Computed values

Within DFT (r2SCAN), Nb5Ir7 (space group Pmm2) (+1.2% biaxial strain in the (001) plane) is found to have a longest distance from Ir to its first shell of neighbours of 2.952 Å and a strain normal to the (001) plane of -0.954 %.
Within DFT-PBEsol, HfTiZn4Al6 (space group I-42m) is found to have a lowest optical phonon at the zone centre (negative if imaginary) of 92.42 cm⁻¹.
When CO2 (Pa-3) at ambient pressure is measured, the volume is 14.82 Å³/atom (150 K, diffraction). CO2 (space group P42/mnm) (at 1 GPa) was studied in HSE06+D3, where its volume equals 13.7 Å³/atom.
Within DFT-PBEsol, HfAuCu4 (space group F-43m) is found to have a formation energy of -0.30 eV/atom.
Ti5Ta (space group P-62m) (-2.4% uniaxial deformation along [0001]) was studied in r²SCAN+SOC, where its density of states within about 0.2 eV of the Fermi level equals 1.335 states/eV per atom, its energy relative to the unstrained cell equals 5.575 meV/atom and its uniaxial stress, positive in tension equals -4.344 GPa.
K2Ga2IBr5 (space group P1) was studied in DFT-PBEsol (remark: doubtful), where its electron effective mass equals 0.40 m_e.
Within PET-OMat-S (machine-learned potential), TaPt6Pb (space group Cmmm) (ordered P4/mmm structure) is found to have a volume of 16.9 Å³/atom.
Within DFT (r2SCAN), RaPtCl6 (space group R-3m) is found to have a median energy of the optical transitions of 6.225 eV.
Within DFT-PBEsol, YCo2Mg3 (space group P6/mmm) is found to have a magnetic moment of 0.23 μB/atom.
Within DFT (r2SCAN), Zn2SnGeAs4 (space group Aem2) is found to have a formation energy of -0.22 eV/atom.
Within PET-MAD-S 1.6 (machine-learned potential), RbTaCl6 (space group R-3m) is found to have a volume of 29.2 Å³/atom.
Experimentally, SO2 (Aea2) has a volume of 18.45 Å³/atom (143 K, diffraction). sulfur dioxide (SO2) (space group P2_1) was studied in PBEsol+D3, where its volume equals 16.3 Å³/atom.
orthorhombic BeSiN2 (space group Pna21) was studied in DFT-PBEsol, where its hole mass (harmonic mean over directions) equals 0.815 m_e.
Within TM, Cs4MgCdSn2 (space group Cm) (remark: doubtful: it includes the strain energy of another functional's geometry) is found to have an energy relative to the C2/m order with 100% unlike pairs of 0.174 meV/atom.
Sc6ZnS2 (space group P-62m) was studied in PET-OMat-S (machine-learned potential) (remark: without LO-TO splitting), where its highest zone-center phonon equals 255 cm-1.
Zn2Al3 (space group P-3m1) was studied in PET-OMAD-S (machine-learned potential), where its lowest optical phonon at the zone centre (negative if imaginary) equals 70.52 cm⁻¹.